{"compound": "Sr6SnSiO2", "space_group": "No. 225", "method": "LDA", "remark": "doubtful: it includes the strain energy of another functional's geometry", "alloy formation enthalpy from the Pm-3m parent compounds Sr3SnO and Sr3SiO [meV per atom]": 3.795}
{"compound": "Pb2SnSSe2", "space_group": "No. 164", "system": "biaxially strained by +2% in the (10-10) plane, cell otherwise fixed", "method": "vdW-DF2", "computed min. direct gap [eV]": 0.648}
{"compound": "TlCl2Br", "space_group": "Cm", "system": "at 1.5 GPa", "method": "SevenNet-l3i5+D3(BJ) (machine-learned potential)", "min. optical phonon freq. at Γ (imag. as negative) [1/cm]": 30.85}
{"compound": "Sr2Cu3O5", "space_group": "No. 65", "method": "SOGGA", "volume per atom [Å^3/atom]": 12.9}
{"compound": "CdTe", "space_group": "No. 136", "lab value": "CdTe (F-43m): electronic permittivity 7.1, refractive index 2.6 (approximate)", "method": "GGA-PBEsol", "remark": "doubtful: two programs disagree under PBEsol", "mean clamped-ion dielectric constant": 8.179, "orientationally averaged refractive index in the long-wavelength limit": 2.860}
{"compound": "CdHg3TeSe3", "space_group": "No. 8", "method": "r²SCAN", "remark": "without LO-TO splitting", "maximum zone-center phonon frequency (no LO-TO splitting) [1/cm]": 178}
{"compound": "CuAg3Si2Se6", "space_group": "No. 1", "system": "under 1.5 GPa", "method": "HSE", "unit-cell parameter a [Å]": 6.554, "b lattice parameter [Å]": 6.968, "c-axis lattice parameter [Å]": 6.990, "ρ [g cm⁻³]": 5.441, "average nearest-neighbor distance ⟨dNN⟩ [Å]": 2.352, "shortest center-to-vertex distance in the Se coordination polyhedron [Å]": 2.213}
{"compound": "In5GaS8", "space_group": "I-4", "method": "TM", "density of states N(E) averaged over approximately EF ± 0.4 eV [states/eV per atom]": 0.241}
{"compound": "Nb3ZrTi2N6", "space_group": "No. 123", "method": "PET-OMat-S (machine-learned potential)", "volume per atom [Å^3/atom]": 10.8}
{"compound": "ordered PbGe0.25Sn0.75", "space_group": "No. 8", "method": "vdW-DF2", "volume per atom [Å^3/atom]": 42.7}
{"compound": "TaSn3S5Se3", "space_group": "No. 6", "method": "r²SCAN+rVV10", "average distance d_avg from Se to the 3 nearest atoms [Å]": 2.680}
{"compound": "TiNbAl6", "space_group": "No. 123", "method": "GGA-PBEsol", "volume per atom [Å^3/atom]": 15.6}
{"compound": "La4AsPBr4", "space_group": "No. 12", "method": "r²SCAN+D3(BJ)-ATM", "volume per atom [Å^3/atom]": 32.2}
{"compound": "Cs2HgIBr3", "space_group": "No. 71", "method": "LDA", "electron effective mass [mₑ]": 0.51}
{"compound": "Pd2Ni4ZnCd5", "space_group": "No. 139", "system": "under 1.5 GPa", "method": "PET-OMAD-S (machine-learned potential)", "remark": "without LO-TO splitting", "maximum zone-center phonon frequency (no LO-TO splitting) [1/cm]": 237}
{"compound": "Zr5MoN6", "space_group": "No. 187", "method": "r²SCAN", "density of states N(E) averaged over approximately EF ± 0.4 eV [states/eV per atom]": 0.410}
{"compound": "Hf4RhIn", "space_group": "No. 123", "method": "r²SCAN+rVV10", "remark": "doubtful: it includes the strain energy of another functional's geometry", "ΔEf [eV per atom]": -0.45}
{"compound": "Hf2Rh2AsP", "space_group": "No. 115", "method": "RPA@r²SCAN", "ΔEf [eV per atom]": -0.99}
{"compound": "In4AlPSb4", "space_group": "No. 119", "method": "PET-OMAD-S (machine-learned potential)", "ΔEf [eV per atom]": -0.08}
{"compound": "Nb2C", "space_group": "No. 164", "system": "uniaxial strain ε = -3.6% along [0001]", "method": "rSCAN", "density of states N(E) averaged over approximately EF ± 0.2 eV [states/eV per atom]": 0.442, "avg. Fermi velocity vF [10⁵ m/s]": 3.349, "total energy per atom referenced to zero strain [meV per atom]": 23.85, "uniaxial stress (tension positive) [GPa]": -14.84}
{"compound": "Ca3MgO4", "space_group": "Cmmm", "system": "+1.6% uniaxial strain along [001]", "lab value": "Ca3MgO4 (alloy, Fm-3m): static permittivity 10 (film, 15 nm, capacitance-voltage)", "method": "GGA-PBEsol", "total (electronic + ionic) dielectric constant": 20.1}
{"compound": "NaBe4As3", "space_group": "No. 123", "method": "MACE-MPA-0+D3(BJ) (machine-learned potential)", "remark": "doubtful: the cell is unstable against strain in DFT", "elastic constant C11 [GPa]": 143.5, "elastic constant C12 [GPa]": 12.17, "elastic constant C13 [GPa]": 36.06, "elastic constant C33 [GPa]": 101.8, "elastic constant C44 [GPa]": -0.34}
{"compound": "K2AgTlI4", "space_group": "No. 10", "method": "sX-LDA", "computed min. direct gap [eV]": 3.521}
{"compound": "A-type Y2O3", "space_group": "P-3m1", "system": "+3.6% shear strain between [0001] and [11-20]", "lab value": "unstrained Y2O3 (Ia-3): electronic permittivity 3.72 (square of refractive index), refractive index 1.915 (at 589 nm, 6-coordinate polymorph)", "method": "r²SCAN", "min. optical phonon freq. at Γ (imag. as negative) [1/cm]": 139.5, "mean clamped-ion dielectric constant": 4.113, "orientationally averaged refractive index in the long-wavelength limit": 2.028}
{"compound": "PtNiAl2", "space_group": "Fm-3m", "method": "AM05", "density of states N(E) averaged over approximately EF ± 0.2 eV [states/eV per atom]": 0.391, "avg. Fermi velocity vF [10⁵ m/s]": 7.905}
{"compound": "Ag2InGaSe2Te2", "space_group": "No. 5", "system": "biaxially strained by +3% in the (001) plane, cell otherwise fixed", "method": "PET-OMAD-S+D3(BJ) (machine-learned potential)", "total energy per atom referenced to zero strain [meV per atom]": 16.92, "average in-plane stress (σxx + σyy)/2 (tensile > 0) [GPa]": 3.050}
{"compound": "YNiGa2", "space_group": "No. 166", "method": "r²SCAN", "ΔEf [eV per atom]": -0.64}
{"compound": "TaNi6Zn", "space_group": "No. 187", "method": "WC", "density of states N(E) averaged over approximately EF ± 0.2 eV [states/eV per atom]": 0.657}
{"compound": "CoGe2", "space_group": "No. 64", "method": "GGA-PBEsol", "density of states N(E) averaged over approximately EF ± 0.4 eV [states/eV per atom]": 0.443}
{"compound": "ZrTaSi2", "space_group": "No. 11", "method": "PET-OMat-S (machine-learned potential)", "ΔEf [eV per atom]": -0.68}
{"compound": "Cu2TeCl6", "space_group": "No. 148", "method": "B3PW91", "computed min. direct gap [eV]": 3.115}
{"compound": "WSTe", "space_group": "No. 164", "system": "biaxially strained by +2.4% in the (0001) plane, cell otherwise fixed", "method": "r²SCAN+D3(BJ)", "average nearest-neighbor distance ⟨dNN⟩ [Å]": 2.540, "shortest center-to-vertex distance in the Te coordination polyhedron [Å]": 2.718, "maximum first-shell bond length around tellurium [Å]": 2.718}